DFT results

Sc4RuCo (P4/mmm, tetragonal) was studied in GGA-PBEsol, where its lattice constant a equals 3.148 Å, its lattice constant c equals 11.40 Å, its density equals 4.991 g/cm³, its mean distance to the nearest neighbour equals 2.687 Å, its shortest distance from Ru to its first shell of neighbours equals 2.703 Å and its longest distance from Ru to its first shell of neighbours equals 2.703 Å. Within r²SCAN+D3(BJ), C18H12Br4 (P-1, triclinic) is found to have a lattice constant a of 7.067 Å, a lattice constant b of 7.498 Å, a lattice constant c of 8.933 Å, a density of 2.119 g/cm³, a mean distance to the nearest neighbour of 1.234 Å and a shortest distance from C to its first shell of neighbours of 1.080 Å. Cd3MgS2Te2 (Pmm2) was studied in r²SCAN, where its lattice constant a equals 4.402 Å, its lattice constant b equals 4.416 Å, its lattice constant c equals 12.09 Å, its density equals 4.810 g/cm³, its mean distance to the nearest neighbour equals 2.637 Å and its shortest distance from Mg to its first shell of neighbours equals 2.497 Å. Within GGA-PBEsol, LuFeSi (Pnma, orthorhombic) is found to have a lattice constant a of 6.661 Å, a lattice constant b of 4.100 Å, a lattice constant c of 6.703 Å, a density of 9.395 g/cm³, a mean distance to the nearest neighbour of 2.472 Å and a shortest distance from Fe to another atom of 2.335 Å. Within r²SCAN, c-Zr3N4 (I-43d, cubic) is found to have a lattice constant a of 6.776 Å, a density of 7.039 g/cm³, a mean distance to the nearest neighbour of 2.219 Å and a shortest distance from Zr to another atom of 2.219 Å. In experiments on Zr3N4 (I-43d), a = 6.74 Å (powder) and the density is 7.15 g/cm³ (cubic (c-Zr3N4)). Within r²SCAN, CoRhF6 (R-3, rhombohedral) is found to have a lattice constant a of 4.913 Å, a lattice constant c of 13.51 Å, a density of 4.867 g/cm³ and a mean distance to the nearest neighbour of 1.943 Å. Within r²SCAN, Ga3Al2N4Sb (Cm, monoclinic) is found to have a lattice constant a of 11.41 Å, a lattice constant b of 3.225 Å, a lattice constant c of 8.406 Å, a density of 5.471 g/cm³, a mean distance to the nearest neighbour of 2.013 Å and a β of the conventional cell of 120.1 °. Fe6Al5Ge (Cmmm, orthorhombic) was studied in GGA-PBEsol, where its lattice constant a equals 4.018 Å, its lattice constant b equals 12.06 Å, its lattice constant c equals 5.680 Å, its density equals 6.548 g/cm³ and its mean distance to the nearest neighbour equals 2.434 Å. Within r²SCAN, Pd12AuSn3 (P4/mmm, tetragonal) (ε_[001] = -2%, uniaxial) is found to have a lattice constant a of 4.041 Å, a lattice constant c of 15.60 Å, a density of 11.93 g/cm³, a mean distance to the nearest neighbour of 2.791 Å, a shortest distance from Pd to its first shell of neighbours of 2.766 Å and a longest distance from Pd to its first shell of neighbours of 2.858 Å. Within HSE06+D3, S (P21/c, monoclinic) is found to have a lattice constant a of 10.80 Å, a lattice constant b of 7.473 Å, a lattice constant c of 16.26 Å, a density of 1.898 g/cm³, a mean distance to the nearest neighbour of 2.034 Å and a β of the conventional cell of 129.7 °. Experimentally, S (orthorhombic, Fddd) has a density of 2.09 g/cm³ (293 K). Cs2RbRhO6 (Fm-3m, cubic) was studied in r²SCAN, where its lattice constant a equals 9.151 Å, its density equals 4.769 g/cm³, its mean distance to the nearest neighbour equals 2.222 Å, its shortest distance from Rb to its first shell of neighbours equals 2.722 Å and its longest distance from Rb to its first shell of neighbours equals 2.722 Å. Within r²SCAN, Au3Cu (Pmmn, orthorhombic) ((001) plane strained biaxially by -1.6%) is found to have a lattice constant a of 4.616 Å, a lattice constant b of 5.503 Å, a lattice constant c of 5.041 Å, a density of 16.97 g/cm³, a mean distance to the nearest neighbour of 2.750 Å and a shortest distance from Cu to its first shell of neighbours of 2.753 Å. Within r²SCAN, Nb5Si3 (I4/mcm, tetragonal) (external pressure of 12 GPa) is found to have a lattice constant a of 6.476 Å, a lattice constant c of 11.66 Å, a density of 7.455 g/cm³, a mean distance to the nearest neighbour of 2.524 Å, a shortest distance from Nb to its first shell of neighbours of 2.545 Å and a longest distance from Nb to its first shell of neighbours of 3.184 Å. In experiments on Nb5Si3 (I4/mcm) at ambient pressure, the density is 7.16 g/cm³. In experiments on Nb5Si3 (β, W5Si3 type, I4/mcm) at ambient pressure, a = 10.026, c = 5.071 Å. Sr3Sb2O8 (R-3m, rhombohedral) ((0001) plane strained biaxially by +2%) was studied in r²SCAN, where its lattice constant a equals 6.053 Å, its lattice constant c equals 20.03 Å, its density equals 4.974 g/cm³, its mean distance to the nearest neighbour equals 2.009 Å, its shortest distance from Sb to its first shell of neighbours equals 1.864 Å and its longest distance from Sb to its first shell of neighbours equals 1.889 Å. Within GGA-PBEsol, MnFe2Pd2Ni7 (Pmm2, orthorhombic) ((001) plane strained biaxially by -3%) is found to have a lattice constant a of 3.474 Å, a lattice constant b of 3.488 Å, a lattice constant c of 11.07 Å, a density of 9.784 g/cm³, a mean distance to the nearest neighbour of 2.460 Å and a shortest distance from Pd to its first shell of neighbours of 2.462 Å. Within r²SCAN, LiLa2RuO6 (P21/c) (+1.2% biaxial strain in the (001) plane) is found to have a lattice constant a of 5.611 Å, a lattice constant b of 5.715 Å, a lattice constant c of 9.576 Å, a density of 6.426 g/cm³, a mean distance to the nearest neighbour of 2.060 Å and a shortest distance from La to its first shell of neighbours of 2.417 Å. When LiLa2RuO6 (P21/c) is measured, a = 5.553, b = 5.601 Å (295 K, powder X-ray diffraction, on the paper's own axes). Fe2Rh4InGa (P4/mmm, tetragonal) was studied in GGA-PBEsol, where its lattice constant a equals 4.177 Å, its lattice constant c equals 6.379 Å, its density equals 10.56 g/cm³ and its mean distance to the nearest neighbour equals 2.597 Å. M'-type GdTaO4 was studied in GGA-PBEsol, where its lattice constant a equals 5.149 Å, its lattice constant b equals 5.474 Å, its lattice constant c equals 5.331 Å, its density equals 8.956 g/cm³, its mean distance to the nearest neighbour equals 1.981 Å and its β of the conventional cell equals 96.95 °. As measured, it has a = 5.17 Å (on the paper's own axes). Within r²SCAN, Ni4AuAgIn6 (P2/m) is found to have a lattice constant a of 5.320 Å, a lattice constant b of 8.982 Å, a lattice constant c of 5.427 Å, a density of 9.003 g/cm³, a mean distance to the nearest neighbour of 2.668 Å and a β of the conventional cell of 119.1 °. Within r²SCAN, CoNiP (P4/nmm, tetragonal) is found to have a lattice constant a of 3.357 Å, a lattice constant c of 5.673 Å, a density of 7.721 g/cm³, a mean distance to the nearest neighbour of 2.144 Å, a shortest distance from Ni to its first shell of neighbours of 2.243 Å and a longest distance from Ni to its first shell of neighbours of 2.374 Å. Within rev-vdW-DF2, SnH4 (C2/c, monoclinic) is found to have a lattice constant a of 8.885 Å, a lattice constant b of 4.533 Å, a lattice constant c of 8.796 Å, a density of 2.651 g/cm³, a mean distance to the nearest neighbour of 1.720 Å and a β of the conventional cell of 119.8 °. In experiments on it, a = 8.874, b = 4.547, c = 8.757 Å (5 K, neutron powder diffraction, on the paper's own axes). ZrCo5 (F-43m, cubic) (ε_[111] = -1.2%, uniaxial) was studied in GGA-PBEsol, where its lattice constant a equals 6.609 Å, its density equals 8.879 g/cm³, its mean distance to the nearest neighbour equals 2.445 Å, its shortest distance from Zr to its first shell of neighbours equals 2.730 Å, its longest distance from Zr to its first shell of neighbours equals 2.868 Å and its mean transverse strain equals 0.383 %. Within r²SCAN, Ti3Ni4 (R-3, rhombohedral) (external pressure of 3 GPa) is found to have a lattice constant a of 11.10 Å, a lattice constant c of 4.986 Å, a density of 7.089 g/cm³, a mean distance to the nearest neighbour of 2.423 Å, a shortest distance from Ni to its first shell of neighbours of 2.412 Å and a longest distance from Ni to its first shell of neighbours of 3.064 Å. Experimentally, Ti3Ni4 (R-3) at ambient pressure has a = 11.24, c = 5.077 Å (diffraction). C10H10Fe (P21/c) (at 2 GPa) was studied in HSE06+D3, where its lattice constant a equals 5.475 Å, its lattice constant b equals 7.831 Å, its lattice constant c equals 9.531 Å, its density equals 1.824 g/cm³, its mean distance to the nearest neighbour equals 1.122 Å and its shortest distance from Fe to its first shell of neighbours equals 2.033 Å. YCu2O4 (I41/a, tetragonal) ((001) plane strained biaxially by -1.5%) was studied in r²SCAN, where its lattice constant a equals 5.553 Å, its lattice constant c equals 9.655 Å, its density equals 6.246 g/cm³, its mean distance to the nearest neighbour equals 1.936 Å, its shortest distance from Cu to its first shell of neighbours equals 1.868 Å and its longest distance from Cu to its first shell of neighbours equals 1.897 Å. Within r²SCAN+rVV10, Sn2TeSe6 (C2/m, monoclinic) is found to have a lattice constant a of 16.68 Å, a lattice constant b of 3.869 Å, a lattice constant c of 7.739 Å, a density of 5.726 g/cm³, a mean distance to the nearest neighbour of 2.727 Å and a β of the conventional cell of 103.0 °. Within r²SCAN, FeB-type TiB ((010) plane strained biaxially by +2.4%) is found to have a lattice constant a of 6.251 Å, a lattice constant b of 3.030 Å, a lattice constant c of 4.665 Å, a density of 4.412 g/cm³, a mean distance to the nearest neighbour of 2.089 Å and a shortest distance from Ti to its first shell of neighbours of 2.378 Å. Measurements on TiB (Pnma) find a = 6.14, b = 3.06, c = 4.57 Å (polycrystal, Debye-Scherrer X-ray powder diffraction, on the paper's own axes). Measurements on unstrained TiB (Pnma) find a density of 4.57 g/cm³. CsPbCO3H (P-6m2) (at 1.5 GPa) was studied in r²SCAN, where its lattice constant a equals 5.407 Å, its lattice constant c equals 4.800 Å, its density equals 5.481 g/cm³, its mean distance to the nearest neighbour equals 1.855 Å, its shortest distance from C to its first shell of neighbours equals 1.292 Å and its longest distance from C to its first shell of neighbours equals 1.292 Å. Within r²SCAN+D3(BJ), As10Te3 (R-3m, rhombohedral) is found to have a lattice constant a of 3.859 Å, a lattice constant c of 71.85 Å, a density of 6.085 g/cm³, a mean distance to the nearest neighbour of 2.650 Å, a shortest distance from Te to its first shell of neighbours of 2.774 Å and a longest distance from Te to its first shell of neighbours of 2.940 Å. MoReS2Te2 (Imm2, orthorhombic) ((001) plane strained biaxially by +0.8%) was studied in r²SCAN, where its lattice constant a equals 7.082 Å, its lattice constant b equals 7.409 Å, its lattice constant c equals 10.22 Å, its density equals 7.452 g/cm³, its mean distance to the nearest neighbour equals 2.496 Å and its shortest distance from Te to its first shell of neighbours equals 2.794 Å. Within r²SCAN, BeHgPbSe4 (C2, monoclinic) is found to have a lattice constant a of 8.409 Å, a lattice constant b of 10.73 Å, a lattice constant c of 5.946 Å, a density of 6.412 g/cm³ and a mean distance to the nearest neighbour of 2.369 Å. HfNbS3Te (P3m1, trigonal) (ε_[1-100] = +1.5%, uniaxial) was studied in r²SCAN+rVV10, where its lattice constant a equals 3.608 Å, its lattice constant c equals 12.25 Å, its density equals 6.007 g/cm³, its mean distance to the nearest neighbour equals 2.566 Å, its shortest distance from Hf to its first shell of neighbours equals 2.490 Å and its longest distance from Hf to its first shell of neighbours equals 2.493 Å.